Computed values

compound; space group; theory; result; measured
Hf2MgO5; #63; r2SCAN shifted to the HSE06 gap; "refractive index n along [100] at λ = 589 nm 1.87; n (E ∥ b, λ = 589 nm) 1.92; n (E ∥ c, λ = 589 nm) 1.87"; -
CrLaSe3; #62; r2SCAN shifted to the HSE06 gap; "refractive index n along [100] at λ = 589 nm 3.73; n (E ∥ b, λ = 589 nm) 3.59; n (E ∥ c, λ = 589 nm) 3.77"; -
C17H16BrNO3S; #2; r2SCAN+rVV10 shifted to the HSE06 gap; "index of refraction at 26° to the a-axis for a wavelength of 589 nm 1.73; n at 589 nm along the indicatrix axis 38° from the crystallographic c axis 1.84; RI at 589 nm (vibration direction 43° from b) 1.89"; -
Cr2Sc2O7; #12; r2SCAN+U shifted to the HSE06 gap; "n at 589 nm along the indicatrix axis 27° from the crystallographic c axis 2.09; RI at 589 nm (vibration direction 12° from b) 2.13; index of refraction at 15° to the a-axis for a wavelength of 589 nm 2.25"; -
AgHgI; Pm; r2SCAN+rVV10 shifted to the HSE06 gap; "n (E ∥ b, λ = 589 nm) 3.19; index of refraction at 13° to the a-axis for a wavelength of 589 nm 3.45; n at 589 nm along the indicatrix axis 32° from the crystallographic c axis 3.92"; -
In2PbCaO6; #146; r2SCAN shifted to the HSE06 gap; "n(E ⊥ c) at 589 nm 2.20; n (E ∥ c, λ = 589 nm) 2.14"; -
BaGdAuTe3; Cmcm; r2SCAN+rVV10 shifted to the HSE06 gap; "refractive index n along [100] at λ = 589 nm 3.51; n (E ∥ b, λ = 589 nm) 3.47; n (E ∥ c, λ = 589 nm) 3.67"; -
CuRbCl3; #15; r2SCAN+rVV10 shifted to the HSE06 gap; "n at 589 nm along the indicatrix axis 45° from the crystallographic c axis 1.81; RI at 589 nm (vibration direction 8° from b) 1.92; index of refraction at 44° to the a-axis for a wavelength of 589 nm 2.02"; -
MnCeCl6; #12; r2SCAN+U+rVV10 shifted to the HSE06 gap; "n (E ∥ b, λ = 589 nm) 2.02; index of refraction at 36° to the a-axis for a wavelength of 589 nm 2.30; n at 589 nm along the indicatrix axis 53° from the crystallographic c axis 2.92"; -
Ba6Ca6Mg(CO3)13; R3; r2SCAN shifted to the HSE06 gap; "n(E ⊥ c) at 589 nm 1.72; n (E ∥ c, λ = 589 nm) 1.57"; Ba6Ca6Mg(CO3)13 (benstonite, R-3): refractive index 1.69 (at 589 nm, in the basal plane), refractive index 1.523 (at 589 nm, along c)
SrAsO3; #8; r2SCAN shifted to the HSE06 gap; "n at 589 nm along the indicatrix axis 24° from the crystallographic c axis 1.71; index of refraction at 55° to the a-axis for a wavelength of 589 nm 1.81; n (E ∥ b, λ = 589 nm) 1.86"; -
Ca3SbP; Pmmn; r2SCAN+rVV10 shifted to the HSE06 gap; "refractive index n along [100] at λ = 589 nm 3.40; n (E ∥ b, λ = 589 nm) 3.53; n (E ∥ c, λ = 589 nm) 4.48"; -
InGaAsP; R3m; r2SCAN+rVV10 shifted to the HSE06 gap; "n(E ⊥ c) at 589 nm 3.67; n (E ∥ c, λ = 589 nm) 3.65"; -
YBa2HO3; #129; r2SCAN shifted to the HSE06 gap; "n(E ⊥ c) at 589 nm 1.94; n (E ∥ c, λ = 589 nm) 1.98"; -
Rb2B2P2S9; #31; r2SCAN+rVV10 shifted to the HSE06 gap; "refractive index n along [100] at λ = 589 nm 2.24; n (E ∥ b, λ = 589 nm) 2.19; n (E ∥ c, λ = 589 nm) 2.19"; -
TlSe-type InTlS2; -; r2SCAN+rVV10 shifted to the HSE06 gap; "n(E ⊥ c) at 589 nm 2.92; n (E ∥ c, λ = 589 nm) 3.03"; InTlS2 (C2/c): refractive index 2.7 (at 700 nm, in the basal plane, 300 K, reflection and transmission), refractive index 2.56 (in the basal plane, 300 K, Wemple-DiDomenico fit to the index from reflection and transmission)